Simulation summary

With r²SCAN+rVV10, we obtain for Nb3SeBr7 (space group P3m1, No. 156) a magnetic moment of 0.00 Bohr magnetons per atom. With r²SCAN+U+rVV10, we obtain for Mn3O6H2 (space group C2/m, No. 12) a ΔHf of -1.72 eV per atom. Calculations on AuCuCs2I6 (space group I4/mmm, No. 139) with r2SCAN yield a magnetic moment of 0.00 Bohr magnetons per atom. Experiment gives Mg(OH)2 (hexagonal, P-3m1) a density of 2.36 g/cm³ (298 K). Calculations on magnesium hydroxide (space group Pmn21, No. 31) with r²SCAN+D3 yield a D_calc of 2.57 g/cm³ and an energy above the convex hull of competing phases of 54 meV per atom. With PBE, we obtain for LuYB2O6 (space group P21/c, No. 14) a magnetic moment of 0.00 Bohr magnetons per atom. With r²SCAN+D4, we obtain for BiSbS2F2 (space group P21, No. 4) a volume of 21.0 Å3/atom. Calculations on Mn2CuSbO6 (space group R3, No. 146) with r2SCAN yield a ΔHf of -1.59 eV per atom. Calculations on Li8PtO6 (space group R-3) with r²SCAN+rVV10 yield a D_calc of 4.63 g/cm³, an energy above the convex hull of competing phases of -7 meV per atom and a cohesive energy of 4.23 eV per atom. Calculations on CuGaO5P (space group C2/c, No. 15) with r²SCANh yield a volume of 10.4 Å3/atom. Calculations on SnHgCa (space group P63/mmc, No. 194) with r2SCAN yield a ΔHf of -0.53 eV per atom. Experimentally, GdBO3 (C2/c) has a saturation moment per atom of 1.32 μB (powder, 2 K, magnetisation saturated in 9 T). Calculations on GdBO3 (space group Pnma) with r2SCAN yield a largest atom-resolved magnetic moment of 6.88 μ_B, a volume magnetization μ0M of 0.00 T and a lowest energy among non-FM spin configurations, referenced to FM of 0.0 meV per magnetic atom. With r2SCAN, we obtain for BeSiP (space group R-3m, No. 166) a D_calc of 2.27 g/cm³, an energy above the convex hull of competing phases of 125 meV per atom and a cohesive energy of 4.13 eV per atom.